How well do first-principles methods describe CaHAsO4·2H2O (Cc)?

Density
- calculated, r2SCAN+rVV10: 2.84 g/cm³
- experiment: 2.6 g/cm³ (pharmacolite)
- experiment: 2.68 g/cm³ (pharmacolite, monoclinic)

Volume
- calculated, r2SCAN+rVV10: 9.72 Å³/atom
- experiment: 10.11 Å³/atom (diffraction)